PBEsol run on tetragonal FePt₂Ni₅ (P4/mmm) finished: lattice constant a = 5.109 Å, lattice constant c = 3.609 Å, density = 13.04 g/cm³, mean distance to the nearest neighbour = 2.548 Å, shortest distance from Ni to its first shell of neighbours = 2.544 Å, longest distance from Ni to its first shell of neighbours = 2.564 Å
PBEsol run on Gd2TiN3 (Immm), -1% biaxial strain in the (100) plane finished: lattice constant a = 3.280 Å, lattice constant b = 4.669 Å, lattice constant c = 9.899 Å, density = 8.858 g/cm³, mean distance to the nearest neighbour = 2.254 Å, shortest distance from Ti to its first shell of neighbours = 2.179 Å
r2SCAN+D3(BJ) run on monoclinic W₄Se₃Te₅ (Pm), +1.5% biaxial strain in the (001) plane finished: lattice constant a = 6.219 Å, lattice constant b = 3.476 Å, lattice constant c = 13.62 Å, density = 9.083 g/cm³, mean distance to the nearest neighbour = 2.662 Å, shortest distance from W to its first shell of neighbours = 2.533 Å
PBE+D3(BJ) run on hexagonal tungsten(IV) sulfide (P6₃/mmc), +1% biaxial strain in the (0001) plane finished: lattice constant a = 3.185 Å, lattice constant c = 12.09 Å, density = 7.751 g/cm³, mean distance to the nearest neighbour = 2.414 Å, shortest distance from W to its first shell of neighbours = 2.414 Å, longest distance from W to its first shell of neighbours = 2.414 Å [experiment: unstrained WS2 (molybdenite, P63/mmc): density = 7.7325 g/cm³ (299 K, X-ray diffraction); unstrained WS2 (tungstenite, P63/mmc): a = 3.154, c = 12.362 Å]
r²SCAN run on aluminium nitride, +2% biaxial strain in the (0001) plane finished: lattice constant a = 3.169 Å, lattice constant c = 4.921 Å, density = 3.181 g/cm³, mean distance to the nearest neighbour = 1.905 Å, shortest distance from N to its first shell of neighbours = 1.905 Å, longest distance from N to its first shell of neighbours = 1.912 Å [experiment: unstrained AlN (2H, P63mc): density = 3.26 g/cm³; unstrained AlN (hcp, P63mc): a = 3.11, c = 4.975 Å]
PBE run on α-NaOH (Cmcm), -1% uniaxial strain along [100] finished: lattice constant a = 3.402 Å, lattice constant b = 11.64 Å, lattice constant c = 3.430 Å, density = 1.956 g/cm³, mean distance to the nearest neighbour = 1.426 Å, shortest distance from Na to its first shell of neighbours = 2.339 Å [experiment: NaOH (alpha, orthorhombic, Cmcm): a = 3.404 Å (300 K, Cmcm setting, synchrotron powder X-ray diffraction, on the paper's own axes); unstrained NaOH (Cmcm): density = 2.03 g/cm³]
r²SCAN run on orthorhombic AgCuAl₂ (Pmm2), +3% uniaxial strain along [001] finished: lattice constant a = 2.829 Å, lattice constant b = 4.192 Å, lattice constant c = 5.067 Å, density = 6.229 g/cm³, mean distance to the nearest neighbour = 2.659 Å, shortest distance from Ag to its first shell of neighbours = 2.701 Å
PBEsol run on HfTi3C3N (R3m), -1.5% biaxial strain in the (0001) plane finished: lattice constant a = 3.044 Å, lattice constant c = 30.26 Å, density = 7.636 g/cm³, mean distance to the nearest neighbour = 2.144 Å, shortest distance from Hf to its first shell of neighbours = 2.195 Å, longest distance from Hf to its first shell of neighbours = 2.225 Å
PBEsol run on In2GaTe2Se (P3m1), -1.5% biaxial strain in the (0001) plane finished: lattice constant a = 4.155 Å, lattice constant c = 10.38 Å, density = 6.781 g/cm³, mean distance to the nearest neighbour = 2.923 Å, shortest distance from In to its first shell of neighbours = 2.864 Å, longest distance from In to its first shell of neighbours = 3.060 Å
PBE run on monoclinic TiPdSi₂ (P2₁/m), +1.6% biaxial strain in the (100) plane finished: lattice constant a = 4.830 Å, lattice constant b = 3.601 Å, lattice constant c = 7.093 Å, density = 5.675 g/cm³, mean distance to the nearest neighbour = 2.441 Å, shortest distance from Ti to its first shell of neighbours = 2.564 Å
PBE run on monoclinic HfZrTi₂O₈ (Pm), +2% uniaxial strain along [001] finished: lattice constant a = 6.155 Å, lattice constant b = 3.864 Å, lattice constant c = 9.569 Å, density = 3.602 g/cm³, mean distance to the nearest neighbour = 1.900 Å, shortest distance from Hf to its first shell of neighbours = 1.929 Å
PBEsol run on monoclinic VPtTe₄ (P2/m) finished: lattice constant a = 5.699 Å, lattice constant b = 3.828 Å, lattice constant c = 6.847 Å, density = 8.410 g/cm³, mean distance to the nearest neighbour = 2.684 Å, β of the conventional cell = 91.02 °